Simulation summary

crystal & symmetry & system & functional & result & measured \\
\hline
Zr2Se2S & C2/m & (10-1) face & DFT-r2SCAN & surface energy 0.45 J/m² & - \\
KFeF3 (potassium iron(II) fluoride) & Cmmm & - & r²SCAN+U & largest atomic moment 3.46 μB; magnetisation 0.00 T; lead of parallel spins over the best other order -43 meV per magnetic atom & KFeF3 (Pm-3m): ordered moment = 4.42 μB (for Fe) \\